Calculated properties

We ran GGA-PBEsol on rhombohedral ZrPbO₃ in No. 161 and found that its calculated band gap is 2.9 eV.
When tetragonal In₅Ag in No. 123 is calculated with GGA-PBEsol, the volume is 24 Å³ per atom.
We ran optB86b-vdW on Ag substituting for Cu (site 3 of 3) in NiCu2Zn3 in P-3m1 (1 in 12) and found that its density of states within about 0.4 eV of the Fermi level is 0.348 states/eV per atom.
When the Auᵢ⁰ defect in triclinic AuRbI₄O₁₂ in No. 1 (simulation box of 36 atoms) is calculated with GGA-PBEsol (remark: doubtful: it relaxed to a cell whose proportions differ from the given one's by over 8%), the calculated widest gap near the Fermi level is 1.003 eV and the calculated gap between filled and empty levels is 0.341 eV. Experiment gives undoped AuRbI4O12 (C2) a band gap of 2.5 eV.
When the Pt_Mg⁰ defect (next to 7 Pt and 1 Rh) in trigonal Pt₂RhMg₃ in No. 164 (48-atom cell, chemical potentials of the pure elements) is calculated with HSE (remark: doubtful: it includes the strain energy of another functional's geometry), the formation energy is 2.0 eV.
We ran r²SCAN on the Au_Cu defect in orthorhombic Ga₂CuSc in No. 63 (1 in every 8 substituted) and found that its substitution energy is -0.4 eV.
When the (100) face of orthorhombic ordered Sc₀.₇₅In₀.₂₅N in No. 59 (slab thickness = 8.0 Å) is calculated with DFT-LDA, the work function is 3.7 eV.
We ran mBEEF on orthorhombic Ni₅PdTe₄Se₄ in No. 44 (remark: doubtful: it includes the strain energy of another functional's geometry) and found that its formation energy is -0.3 eV per atom.
We ran BLYP on the (10-10) surface of PdAuIn2 in P-3m1 (3.6 Å film) and found that its work function is 3.6 eV.
When the (11-20) surface of RbLuO2 in P63/mmc (5.1 Å film) is calculated with HSE, the surface energy is 1.1 J/m².
When orthorhombic GaAl₃La₃ in No. 44 is calculated with GGA-PBEsol, the density of states within about 0.4 eV of the Fermi level is 1.015 states/eV per atom, the shear modulus (Hill average) is 19.99 GPa, the Young's modulus (Hill average) is 53.07 GPa, the highest zone-centre vibration of the computed cell is 359.6 cm⁻¹, the energy of mixing from La3Ga4 and La3Al4 in the Immm structure is -2.697 meV/atom and the Poisson's ratio (Hill average) is 0.328.
When a slab model of the (111) surface of PtFr₂I₆ (~13 Å thick, indexed on the ordered crystal's axes) is calculated with HSE12, the electron affinity is 4.4 eV.
When the Sb_Mo defect (site 2 of 2) in orthorhombic Mo₂TiWS₈ in No. 25 (1 in every 4 substituted) is calculated with MS0, the density of states within about 0.4 eV of the Fermi level is 0.242 states/eV per atom.
When Bi substituting for Ge in thortveitite-type Sc2Ge2O7 in C2/m (1 in 6) is calculated with TASK, the net spin moment of the cell is 1 μB and the largest spin moment on one atom is 0.237 μB.
We ran PBEsol+SOC on the Ni_V defect in scheelite-type VYO₄ (25% Ni doping) (remark: doubtful: the run may have ended in a false, metastable or unconverged electronic or spin state) and found that its net spin moment of the cell is 2.973 μB, its largest spin moment on one atom is 1.324 μB and its largest orbital moment on one atom, in size is 0.014 μB.
When hexagonal CdTe is calculated with r²SCAN, the lattice constant a is 4.632 Å and the lattice constant c is 7.596 Å. In experiments on it, a = 4.57, c = 7.47 Å (wurtzite, 298 K).
When the Se_I defect in cubic Rb₃OI in No. 221 (1 in every 8 substituted) is calculated with MACE-MPA-0 (machine-learned potential), the substitution energy is 0.1 eV.
We ran r2SCAN+D3(BJ) on the (111) surface of La6CSb2 in Fm-3m (11.5 Å film) and found that its surface energy is 0.8 J/m².
When monoclinic Be₈PO₇ in No. 8 (dopants far apart) is calculated with HLE17 (remark: doubtful: the run may have ended in a false, metastable or unconverged electronic or spin state), the net spin moment of the cell is 2.001 μB and the largest spin moment on one atom is 0.394 μB.
We ran rev-vdW-DF2 on the Pb_Si defect in triclinic SiSTe in No. 2 (1 in every 12 substituted) and found that its calculated widest gap near the Fermi level is 1.078 eV and its calculated gap between filled and empty levels is 1.078 eV.
We ran GGA-PBEsol on a slab model of the (101) surface of AlPd₄Sc₅ (approximately 10 Å thick, {510} in cubic notation, with rhodium replacing the outermost palladium) and found that its mean distance to the nearest neighbour is 2.704 Å, its height between the outermost atoms is 9.094 Å and its distance from a replaced site to the nearest atom of the rest of the film is 2.558 Å.
We ran r²SCAN on the (010) face of orthorhombic Pd₅Te in No. 65 (slab thickness = 11.5 Å) and found that its calculated band gap is 0.0 eV. Experimentally, bulk Pd5Te (phase not stated) has a band gap of 0 eV (a metal, no gap).
When the Vac_Al⁰ defect (8-fold site) in tetragonal Al₃Co₂Ru in No. 123 (simulation box of 24 atoms) is calculated with MGGAC, the density of states within about 0.4 eV of the Fermi level is 0.518 states/eV per atom.
We ran r²SCAN on the (001) surface of La2Rh2Zn in C2/c (7.7 Å film) and found that its surface energy is 1.3 J/m².